Q: What does r2SCAN meta-GGA give for O4 W1 Zr1 (space group P2/c, monoclinic)?
A: The largest local moment is 0.78 Bohr magnetons, the J<sub>s</sub> is 0.00 T and the ferromagnetic stabilization energy relative to the lowest competing magnetic order is -6 meV per magnetic atom.

Experimentally, HfMnP (Pnma) has a saturation moment per atom of 0.6667 μB (orthorhombic TiNiSi-type, 2 K, magnetometry).
Q: What does r2SCAN meta-GGA give for HfMnP (space group Pnma)?
A: The largest local moment is 2.35 Bohr magnetons, the J<sub>s</sub> is 0.56 T, the absolute value of the spin polarization at E<sub>F</sub> is 48 % and the ferromagnetic stabilization energy relative to the lowest competing magnetic order is 14 meV per magnetic atom.

Q: What does r2SCAN meta-GGA give for Ca1 Mn3 O12 Ti4 (space group Im-3, cubic)?
A: The largest local moment is 4.03 Bohr magnetons, the J<sub>s</sub> is 0.00 T and the ferromagnetic stabilization energy relative to the lowest competing magnetic order is -9 meV per magnetic atom.

Task: estimate the r2SCAN meta-GGA result for Al4 Fe1 Mn3 (space group I4/mmm, tetragonal) (remark: the magnetic order is undecided).
Answer: largest local moment 3.17 Bohr magnetons, J<sub>s</sub> 0.00 T, absolute value of the spin polarization at E<sub>F</sub> 0.00 % and ferromagnetic stabilization energy relative to the lowest competing magnetic order -44 meV per magnetic atom

Task: estimate the r2SCAN meta-GGA result for Fe9ZnGe2 (space group I4/mmm).
Answer: largest local moment 2.71 Bohr magnetons, J<sub>s</sub> 1.84 T, absolute value of the spin polarization at E<sub>F</sub> 26 % and ferromagnetic stabilization energy relative to the lowest competing magnetic order 72 meV per magnetic atom

Q: What does r2SCAN+U give for Lu2 Ni1 O6 Rh1 (space group P2<sub>1</sub>/c, monoclinic)?
A: The largest local moment is 1.61 Bohr magnetons, the J<sub>s</sub> is 0.107 T, the absolute value of the spin polarization at E<sub>F</sub> is 100 % and the ferromagnetic stabilization energy relative to the lowest competing magnetic order is 23 meV per magnetic atom.

Task: estimate the r2SCAN meta-GGA result for Ge6 La5 (space group Cmmm, orthorhombic) (remark: the magnetic order is undecided).
Answer: largest local moment 0.06 Bohr magnetons, J<sub>s</sub> 0.03 T, absolute value of the spin polarization at E<sub>F</sub> 12 % and ferromagnetic stabilization energy relative to the lowest competing magnetic order 1 meV per magnetic atom

Q: What does r2SCAN+U give for copper metasilicate (space group Pmma, orthorhombic)?
A: The largest local moment is 0.74 Bohr magnetons, the J<sub>s</sub> is 0.00 T and the ferromagnetic stabilization energy relative to the lowest competing magnetic order is -2 meV per magnetic atom.

Q: What does r2SCAN meta-GGA give for Ce1 Rh2 (space group Fd-3m, cubic)?
A: The largest local moment is 0.78 Bohr magnetons, the J<sub>s</sub> is 0.16 T, the absolute value of the spin polarization at E<sub>F</sub> is 65 % and the ferromagnetic stabilization energy relative to the lowest competing magnetic order is 9.3 meV per magnetic atom.

Task: estimate the HSE06 hybrid DFT result for paramontroseite vanadium dioxide.
Answer: largest local moment 0.78 Bohr magnetons, J<sub>s</sub> 0.36 T and ferromagnetic stabilization energy relative to the lowest competing magnetic order 4 meV per magnetic atom

In the lab, YCo4B (P6/mmm) shows an ordered moment of 0.6 μB (powder, for Co, neutron diffraction) and a net moment of 0.47 μB/atom (with saturation not fully attained at 9 T, at a low temperature, by magnetisation measurements, on a polycrystal).
Q: What does DFT (PBEsol) give for YCo4B (space group P6/mmm)?
A: The largest local moment is 1.58 Bohr magnetons, the J<sub>s</sub> is 0.56 T, the absolute value of the spin polarization at E<sub>F</sub> is 65 % and the ferromagnetic stabilization energy relative to the lowest competing magnetic order is 16 meV per magnetic atom.

Task: estimate the r2SCAN+U result for Ca3 Mo2 O7 (space group Cc, monoclinic).
Answer: largest local moment 1.05 Bohr magnetons, J<sub>s</sub> 0.00 T and ferromagnetic stabilization energy relative to the lowest competing magnetic order -39 meV per magnetic atom

Task: estimate the r2SCAN+rVV10 result for As1 Ni1 V1 (space group Pnma, orthorhombic).
Answer: largest local moment 1.76 Bohr magnetons, J<sub>s</sub> 0.00 T, absolute value of the spin polarization at E<sub>F</sub> 0.00 % and ferromagnetic stabilization energy relative to the lowest competing magnetic order -70 meV per magnetic atom

Q: What does r2SCAN meta-GGA give for Fe4 Pt1 (space group R-3m, rhombohedral)?
A: The largest local moment is 3.05 Bohr magnetons, the J<sub>s</sub> is 2.22 T, the absolute value of the spin polarization at E<sub>F</sub> is 46 % and the ferromagnetic stabilization energy relative to the lowest competing magnetic order is 135 meV per magnetic atom.

Q: What does r2SCAN+U+rVV10 give for Cu6FeO8 (space group Fm-3m) (remark: the magnetic order is undecided)?
A: The largest local moment is 4.07 Bohr magnetons, the J<sub>s</sub> is 0.25 T, the absolute value of the spin polarization at E<sub>F</sub> is 67 % and the ferromagnetic stabilization energy relative to the lowest competing magnetic order is -38.1 meV per magnetic atom.

In experiments on UCuP2 (I4/mmm), the net moment is 0.245 μB/atom (by magnetic measurements, on a single crystal).
Q: What does r2SCAN meta-GGA give for UCuP2 (space group I4/mmm)?
A: The largest local moment is 2.08 Bohr magnetons, the J<sub>s</sub> is 0.39 T, the absolute value of the spin polarization at E<sub>F</sub> is 74 % and the ferromagnetic stabilization energy relative to the lowest competing magnetic order is 10 meV per magnetic atom.

Task: estimate the r2SCAN meta-GGA result for Ge2 Ru1 Y2 (space group C2/m, monoclinic) (remark: the magnetic order is undecided).
Answer: largest local moment 0.06 Bohr magnetons, J<sub>s</sub> 0.02 T, absolute value of the spin polarization at E<sub>F</sub> 26 % and ferromagnetic stabilization energy relative to the lowest competing magnetic order 2 meV per magnetic atom

Task: estimate the r2SCAN meta-GGA result for TaMn2 (space group P63/mmc).
Answer: largest local moment 2.76 Bohr magnetons, J<sub>s</sub> 0.00 T, absolute value of the spin polarization at E<sub>F</sub> 0.00 % and ferromagnetic stabilization energy relative to the lowest competing magnetic order -90 meV per magnetic atom

Task: estimate the r2SCAN meta-GGA result for Fe3 Ni12 Zn1 (space group P4/mmm, tetragonal).
Answer: largest local moment 3.17 Bohr magnetons, J<sub>s</sub> 1.14 T, absolute value of the spin polarization at E<sub>F</sub> 40 % and ferromagnetic stabilization energy relative to the lowest competing magnetic order 11 meV per magnetic atom

Q: What does r2SCAN+U give for As4 Ca3 Fe3 O16 (space group P2<sub>1</sub>/c, monoclinic)?
A: The largest local moment is 3.42 Bohr magnetons, the J<sub>s</sub> is 0.00 T and the ferromagnetic stabilization energy relative to the lowest competing magnetic order is -9 meV per magnetic atom.

Task: estimate the r2SCAN+U result for Cr1 O3 V1 (space group R3c, rhombohedral) (remark: the magnetic order is undecided).
Answer: largest local moment 2.39 Bohr magnetons, J<sub>s</sub> 0.00 T and ferromagnetic stabilization energy relative to the lowest competing magnetic order -29 meV per magnetic atom

Q: What does r2SCAN+U give for LiNi3O4 (space group C2/m)?
A: The largest local moment is 1.66 Bohr magnetons, the J<sub>s</sub> is 0.17 T and the ferromagnetic stabilization energy relative to the lowest competing magnetic order is -48 meV per magnetic atom.

In experiments on Gd1 O3 Ti1 (Pnma), the saturation moment per atom is 1.216 μB (single crystal, 5 K, vibrating-sample magnetometry at 9 T).
Q: What does r2SCAN meta-GGA give for Gd1 O3 Ti1 (space group Pnma, orthorhombic)?
A: The largest local moment is 6.80 Bohr magnetons, the J<sub>s</sub> is 1.19 T and the ferromagnetic stabilization energy relative to the lowest competing magnetic order is -35 meV per magnetic atom.

Q: What does r2SCAN meta-GGA give for Mn1 Sn4 Ti1 (space group P6<sub>2</sub>22, hexagonal)?
A: The largest local moment is 3.66 Bohr magnetons, the J<sub>s</sub> is 0.27 T, the absolute value of the spin polarization at E<sub>F</sub> is 12 % and the ferromagnetic stabilization energy relative to the lowest competing magnetic order is 46 meV per magnetic atom.

Task: estimate the r2SCAN meta-GGA result for dicobalt germanide (space group Pnma, orthorhombic) (remark: the magnetic order is undecided).
Answer: largest local moment 1.21 Bohr magnetons, J<sub>s</sub> 0.58 T, absolute value of the spin polarization at E<sub>F</sub> 44 % and ferromagnetic stabilization energy relative to the lowest competing magnetic order 3 meV per magnetic atom

Q: What does r2SCAN meta-GGA give for Gd1 K1 S2 (space group R-3m, rhombohedral) (remark: the magnetic order is undecided)?
A: The largest local moment is 6.97 Bohr magnetons, the J<sub>s</sub> is 0.00 T and the ferromagnetic stabilization energy relative to the lowest competing magnetic order is -2 meV per magnetic atom.

Experimentally, Cr1 Nb4 S8 (P63/mmc) has an ordered moment of 1.5 μB (for Cr, 4.2 K).
Task: estimate the r2SCAN+rVV10 result for Cr1 Nb4 S8 (space group P6<sub>3</sub>/mmc, hexagonal).
Answer: largest local moment 2.62 Bohr magnetons, J<sub>s</sub> 0.00 T, absolute value of the spin polarization at E<sub>F</sub> 0.00 % and ferromagnetic stabilization energy relative to the lowest competing magnetic order -9 meV per magnetic atom

Q: What does r2SCAN meta-GGA give for Fe3 Ni13 (space group P4/mmm, tetragonal)?
A: The largest local moment is 3.18 Bohr magnetons, the J<sub>s</sub> is 1.25 T, the absolute value of the spin polarization at E<sub>F</sub> is 63 % and the ferromagnetic stabilization energy relative to the lowest competing magnetic order is 17 meV per magnetic atom.

Task: estimate the r2SCAN meta-GGA result for Co1 Si1 Zr1 (space group Pnma, orthorhombic) (remark: the magnetic order is undecided).
Answer: largest local moment 0.84 Bohr magnetons, J<sub>s</sub> 0.21 T, absolute value of the spin polarization at E<sub>F</sub> 15 % and ferromagnetic stabilization energy relative to the lowest competing magnetic order 1 meV per magnetic atom

Q: What does r2SCAN meta-GGA give for H5 Na2 Ni1 (space group P4/nmm, tetragonal)?
A: The largest local moment is 0.39 Bohr magnetons, the J<sub>s</sub> is 0.00 T and the ferromagnetic stabilization energy relative to the lowest competing magnetic order is -44 meV per magnetic atom.

Q: What does r2SCAN+U give for Li4Ni3Ti3Nb2O16 (space group P1)?
A: The largest local moment is 1.67 Bohr magnetons, the J<sub>s</sub> is 0.00 T and the ferromagnetic stabilization energy relative to the lowest competing magnetic order is -2 meV per magnetic atom.

Q: What does r2SCAN+U give for Ac1 Fe1 O3 (space group Pm-3m, cubic)?
A: The largest local moment is 3.90 Bohr magnetons, the J<sub>s</sub> is 0.00 T and the ferromagnetic stabilization energy relative to the lowest competing magnetic order is -310 meV per magnetic atom.